First-principles data

At the r²SCAN-L level, SnInPt10 (C2/m) shows an atomic volume of 16.3 Å³/atom.
At the r²SCAN level, cubic LaFeO3 (Pm-3m) shows a net magnetic moment μ of 0.83 μB per atom. Experiment gives LaFeO3 (orthorhombic perovskite, Pnma) a saturation moment per atom of 0.0088 μB (single crystal, in a saturating field, weak ferromagnetic moment of canted antiferromagnet, bulk).
According to LDA, PbSn2GeSe8 (P2/m) (under +4.5% shear between [100] and [010]) has a N(E) within ~0.4 eV of E_F of 0.560 states/eV per atom.
At the rSCAN level, zinc-blende AlP (F-43m) (-1% uniaxial strain along [110]) shows a ΔE vs. the undeformed cell of 0.932 meV atom⁻¹ and a uniaxial tensile stress (negative in compression) of -1.401 GPa.
According to SevenNet-l3i5 (machine-learned potential), CrGe2 (P6_222) (same cell size and shape as CrSi2) (remark: without LO-TO splitting) has a highest-frequency Γ mode without LO–TO splitting of 368 cm⁻¹.
According to PBEsol, RuWVTa (P4mm) has an atomic volume of 14.9 Å³/atom.
According to LAK, ordered Hf0.25Zr0.75H2 (I4/mmm) (remark: doubtful: it includes the strain energy of another functional's geometry) has an enthalpy of formation of -0.57 eV per atom.
According to r²SCAN, B19 IrW (-0.8% isotropic strain within the (001) plane) (remark: without LO-TO splitting) has a highest-frequency Γ mode without LO–TO splitting of 190 cm⁻¹.
At the r²SCAN level, AgCu2Ti (P4mm) shows a N(E) within ~0.2 eV of E_F of 0.762 states/eV per atom, a Fermi-surface average of v_F of 3.782 10⁵ m/s, a Drude plasma energy ħω_p averaged over directions of 5.071 eV, a Drude plasma frequency for light polarized in the basal plane of 5.388 eV, an ω_p ∥ c of 4.368 eV and a ρ × λ (directional average) of 8.831 10⁻¹⁶ Ω m².
According to PBEsol, SrO2 (Cmcm) (same cell size and shape as CaO2) (remark: without LO-TO splitting) has a highest-frequency Γ mode without LO–TO splitting of 934 cm⁻¹. In the lab, unstrained SrO2 (I4/mmm) shows a highest zone-centre phonon of 865 cm⁻¹ (powder, Raman).
According to PBEsol, In4NPSb2 (I-4) has a Debye temperature from elastic constants of 235.6 K.
According to r²SCAN, In3ZnAg4La2 (Amm2) has an atomic volume of 23.7 Å³/atom.
According to SevenNet-l3i5+D3(BJ) (machine-learned potential), SnIn2Si3O11 (P1) has a K_0 of 54 GPa.
At the SOGGA11 level, LuScTe3 (Cmc2_1) shows a directional harmonic mean hole mass ⟨1/m_h*⟩⁻¹ of 0.411 m0.
According to DD-r²SCANH+SOC, CuLu3O6 (P-1) (uniaxially strained by +1% along [100]) has a calculated lowest direct bandgap of 2.736 eV.
According to PBEsol, MgY2Al7 (P-4m2) has an atomic volume of 20.1 Å³/atom.
At the PBEsol level, VAlO4 (F-43m) shows a static k value of 4.4.
According to PET-OMAD-S (machine-learned potential), CaMg (Cmmm) has a polycrystalline shear modulus in the Voigt-Reuss-Hill approximation of 13.83 GPa, a VRH Young's modulus of 35.12 GPa, a highest Gamma-point phonon wavenumber of the calculated cell of 202.6 cm⁻¹, a Hill-averaged Poisson ratio of 0.270, a longitudinal sound velocity v_l (polycrystalline) of 4.966 km s⁻¹ and an aggregate shear-wave velocity V_S of 2.789 km s⁻¹.
According to LDA, YFe2Si2 (I4/mmm) has an atomic volume of 14.1 Å³/atom.
At the optB86b-vdW level, Al4RhNi (I4/mmm) (on the lattice of Mg4RhNi) shows a N(E) within ~0.2 eV of E_F of 0.475 states/eV per atom.
According to Stillinger-Weber (force field), ordered ZnS0.25Se0.5Te0.25 (Pmm2) has a K_0 of 81 GPa.
According to LDA, HgCdMgSe3 (Cm) has a directional harmonic mean hole mass ⟨1/m_h*⟩⁻¹ of 0.165 m0.
According to SCAN+rVV10, RbNa4AuP2 (R-3m) has a directional harmonic mean hole mass ⟨1/m_h*⟩⁻¹ of 0.614 m0.
According to r²SCAN, Pb2YSbO6 (C2/m) (under +1.5% shear between [001] and [010]) has a ΔE vs. the undeformed cell of 0.673 meV atom⁻¹ and a shear component of the stress tensor of 1.002 GPa.